Computed values

Formula & Symmetry & System & Theory & Remark & Result & observed \\
\hline
tetragonal CsTlNb$_2$O$_7$ & P4/mmm, #123 & at 4 GPa & GGA-PBEsol & - & density of states within about 0.4 eV of the Fermi level 0.268 states/eV per atom & - \\
trigonal CdHgZnTe$_3$ & P3m1, #156 & - & PET-OMat-S+D3(BJ) (machine-learned potential) & - & bulk modulus 41 GPa & - \\
SiBr3 & C2/m & +3.38% shear strain between [100] and [010] & r2SCAN+D3(BJ) & - & lowest optical phonon at the zone centre (negative if imaginary) 21.24 cm⁻¹ & - \\
tetragonal Ca$_4$P$_2$O & I4/mmm, #139 & - & HSE06@PBE & - & calculated band gap 2.21 eV & - \\
Sn4SiGe3 & Cm & - & optB88-vdW & - & calculated band gap 0.00 eV & - \\
triclinic Sn$_2$Sb$_2$Te$_5$ & P-1, #2 & P-1 order with 50% unlike pairs & LDA & doubtful: it includes the strain energy of another functional's geometry & energy relative to the Cm order 0.239 meV/atom & - \\
cubic PbTiO$_3$ & Pm-3m, #221 & - & AM05 & - & calculated smallest direct gap 1.673 eV & - \\
orthorhombic InSn$_5$ & F222, #22 & - & GGA-PBE & - & volume 28.3 Å³/atom & - \\
tetragonal Ni$_3$Cu & I4/mmm, #139 & +3% uniaxial strain along [110] & GGA-PBE & - & density of states within about 0.2 eV of the Fermi level 1.231 states/eV per atom; mean Fermi velocity 2.093 10⁵ m/s; spin polarisation near the Fermi level -68.13 %; largest spin moment on one atom 0.567 μB; energy relative to the unstrained cell 5.521 meV/atom; uniaxial stress, positive in tension 5.018 GPa & - \\
hexagonal In$_2$GaAlS$_6$ & P-6m2, #187 & at 1 GPa & HSE06@PBE & - & calculated band gap 1.27 eV & - \\
Hf1 S6 Ti1 Zr1 & - & two-dimensional crystal & LDA & - & electron affinity 5.79 eV & - \\
monoclinic ZrMoSi$_4$ & P2, #3 & +1.6% uniaxial strain along [001] & GGA-PBE & - & density of states within about 0.4 eV of the Fermi level 0.316 states/eV per atom; energy relative to the unstrained cell 2.814 meV/atom; uniaxial stress, positive in tension 3.724 GPa & - \\
In3GaAs4 & Pmm2 & - & GGA-PBEsol & - & longest distance from Ga to its first shell of neighbours 2.509 Å & - \\
NiCrS$_2$Br$_2$ & - & atomically thin sheet & optB86b-vdW & - & calculated band gap 0.00 eV & - \\
NaNiRhF6 & P42nm & - & r²SCAN & - & net magnetic moment 0.22 μB/atom & - \\
tetragonal CuSn$_3$O$_4$ & P4mm, #99 & - & PBE+D3(BJ) & - & density of states within about 0.2 eV of the Fermi level 0.214 states/eV per atom & - \\
tetragonal LaNbO$_4$ & P-4m2, #115 & on the lattice of YNbO4 & HSE & - & calculated band gap 2.58 eV & LaNbO4 (C2/c): optical gap 4.35 eV (from a fit that allows for excitons, at an unstated temperature, by diffuse reflectance, on a powder) \\
BaSnTi2O6 & Amm2 & - & r²SCAN & doubtful & hole mass (harmonic mean over directions) 2.248 m_e & - \\
tetragonal Ce$_2$BiO$_2$ & I4/mmm, #139 & -3% biaxial strain in the (100) plane & GGA-PBEsol & - & density of states within about 0.2 eV of the Fermi level 1.908 states/eV per atom; spin polarisation near the Fermi level 90.67 %; largest spin moment on one atom 0.542 μB; energy relative to the unstrained cell 17.61 meV/atom; mean in-plane stress, positive in tension -4.751 GPa & - \\
TiO2 & I41/amd & on the lattice of HfO2 & GGA-PBEsol & - & mean distance to the nearest neighbour 2.067 Å; mean distance from the Ti site to its 6 nearest neighbours 2.073 Å & - \\
trigonal YAlBN$_3$ & P3m1, #156 & - & HSE06@PBE & - & calculated smallest direct gap 3.031 eV & - \\
gamma-Li$_3$PO$_4$ & - & -1% biaxial strain in the (001) plane & GGA-PBEsol & - & longest distance from O to its first shell of neighbours 1.554 Å; strain normal to the (001) plane 0.742 % & - \\
monoclinic NiZnS$_2$ & C2/m, #12 & - & PW91 & - & formation energy -0.39 eV/atom & - \\
Pt2Mo-type VNi$_2$ & Immm, #71 & - & LDA & - & density of states within about 0.2 eV of the Fermi level 0.868 states/eV per atom; mean Fermi velocity 3.454 10⁵ m/s & - \\